{"formula": "tetragonal Mo6PtAl", "sg": "P-4m2", "xc": "PET-OMat-S (machine-learned potential)", "formation energy [eV/atom]": -0.19}
{"formula": "hexagonal Mn3Fe3GaBi", "sg": "P-6m2", "xc": "SCAN", "remark": "doubtful: it includes the strain energy of another functional's geometry", "formation energy [eV/atom]": 0.23}
{"formula": "hexagonal zinc germanium nitride", "sg": "P-6m2", "xc": "rev-vdW-DF2", "formation energy [eV/atom]": 0.63}
{"formula": "tetragonal Hf2TiC3", "sg": "I4/mmm", "xc": "optB86b-vdW", "formation energy [eV/atom]": -0.99}
{"formula": "monoclinic TiPt3Si4", "sg": "Pm", "xc": "PET-OMAD-S (machine-learned potential)", "formation energy [eV/atom]": -0.67}
{"formula": "monoclinic WSeTe", "sg": "Pm", "xc": "PBE+D3(BJ)", "formation energy [eV/atom]": -0.25}
{"formula": "monoclinic RhTa3O8", "sg": "P2/m", "xc": "MACE-MPA-0 (machine-learned potential)", "formation energy [eV/atom]": -2.46}
{"formula": "hexagonal TaNbW2Se8", "sg": "P-6m2", "xc": "PBE", "remark": "doubtful: it includes the strain energy of another functional's geometry", "formation energy [eV/atom]": -0.68}
{"formula": "Sr2Ga3Al5", "sg": "P2", "xc": "PBE+D3(BJ)", "formation energy [eV/atom]": -0.31}
{"formula": "orthorhombic Ni3BAs", "sg": "Cmcm", "xc": "PBE", "formation energy [eV/atom]": -0.11}
{"formula": "tetragonal Fe2Pt3Ni3", "sg": "P4mm", "xc": "PBEsol", "formation energy [eV/atom]": -0.12}
{"formula": "δ-NbNi3", "xc": "revTPSS", "remark": "doubtful: it includes the strain energy of another functional's geometry", "formation energy [eV/atom]": -0.28, "measured": "formation enthalpy = -130 kJ/mol (give or take 0.049, by calorimetry)"}
{"formula": "trigonal Ga2NP", "sg": "P3m1", "xc": "PBEsol", "formation energy [eV/atom]": -0.24}
{"formula": "MnVSb2Br2", "sg": "Pm", "xc": "LDA", "remark": "doubtful: the cell isn't fully relaxed", "formation energy [eV/atom]": -0.25}
{"formula": "monoclinic VSnSSe3", "sg": "Pm", "xc": "PBE+D3(BJ)", "formation energy [eV/atom]": -0.50}
{"formula": "SiP2O7", "sg": "P63/m", "case": "started as P63", "xc": "PBEsol", "formation energy [eV/atom]": -2.44}
{"formula": "trigonal magnesium orthosilicate", "sg": "P-3m1", "case": "initial structure: C2/m", "xc": "SevenNet-l3i5 (machine-learned potential)", "formation energy [eV/atom]": -2.60, "measured": "Mg2SiO4 (forsterite, Pnma): formation enthalpy = -520.4 kcal/mol (298 K)"}
{"formula": "CuGaTe2", "sg": "R3m", "xc": "PET-MAD-S 1.6 (machine-learned potential)", "formation energy [eV/atom]": -0.30, "measured": "CuGaTe2 (I-42d): formation enthalpy = -168.2 kJ/mol"}
{"formula": "Ta3Nb2C5", "sg": "R-3m", "xc": "PBEsol", "formation energy [eV/atom]": -0.66}
{"formula": "hexagonal zinc silicon nitride", "sg": "P-6m2", "xc": "PET-OMAD-S (machine-learned potential)", "remark": "doubtful: it includes the strain energy of another functional's geometry", "formation energy [eV/atom]": 0.30}
{"formula": "Al5Sb4As", "sg": "R3m", "xc": "PBE+D3(BJ)", "formation energy [eV/atom]": -0.15}
{"formula": "rhombohedral GaSbAs2", "sg": "R3m", "xc": "PBE", "remark": "doubtful: it includes the strain energy of another functional's geometry", "formation energy [eV/atom]": 0.06}
{"formula": "monoclinic Ti2ZrWSi4", "sg": "Pm", "xc": "PET-OMat-S (machine-learned potential)", "formation energy [eV/atom]": -0.59}
{"formula": "orthorhombic ScYAlN3", "sg": "Imm2", "xc": "PBEsol", "formation energy [eV/atom]": -1.58}